{"compound": "MnCoPd2", "space_group": "Pmmm", "system": "+1% strain along [001], no Poisson relaxation", "method": "WC", "calculated band gap E_g [eV]": 0.0}
{"compound": "Cs4HfSnCl12", "space_group": "R-3m", "system": "biaxial ε_∥ = -3%, (10-10) plane", "method": "DFT (LDA)", "calculated band gap E_g [eV]": 2.3}
{"compound": "double perovskite La2CrFeO6", "space_group": "R-3", "system": "uniaxial strain ε = -3% along [0001]", "method": "WC", "remark": "not the ground state", "calculated band gap E_g [eV]": 0.0}
{"compound": "In3Ga3WO12", "space_group": "R3", "method": "DFT (LDA)", "calculated band gap E_g [eV]": 1.8}
{"compound": "δ-MoN", "space_group": "P63mc", "system": "+1.5% biaxial strain in the (0001) plane", "method": "DFT-PBEsol", "calculated band gap E_g [eV]": 0.0, "lab value": "unstrained MoN (hexagonal, ordered, P63mc): band gap = 0 eV (a metal, no gap)"}
{"compound": "Sr2MgB2O6", "space_group": "C2/m", "method": "DFT-HSE06", "calculated band gap E_g [eV]": 6.3, "lab value": "optical gap = 7.21 eV (single crystal, UV cut-off edge in transmission)"}
{"compound": "L12 CuNi3", "system": "P = 8 GPa", "method": "DFT (LDA)", "calculated band gap E_g [eV]": 0.0}
{"compound": "D019 Ti3Ga", "space_group": "P6_3/mmc", "system": "uniaxial strain ε = +0.75% along [11-20]", "method": "HSEsol", "calculated band gap E_g [eV]": 0.0}
{"compound": "Hg2SSe", "space_group": "P-4m2", "method": "PBE0", "remark": "doubtful: the run may have ended in a false, metastable or unconverged electronic or spin state", "calculated band gap E_g [eV]": 0.0}
{"compound": "NbAsI", "space_group": "P-6m2", "method": "PW91", "calculated band gap E_g [eV]": 0.0}
{"compound": "Tl2SiBrI5", "space_group": "I4mm", "method": "B3LYP", "calculated band gap E_g [eV]": 1.0}
{"compound": "VNbSi2", "space_group": "Pmmm", "system": "cell parameters taken from ZrNbSi2", "method": "revPBE", "calculated band gap E_g [eV]": 0.0}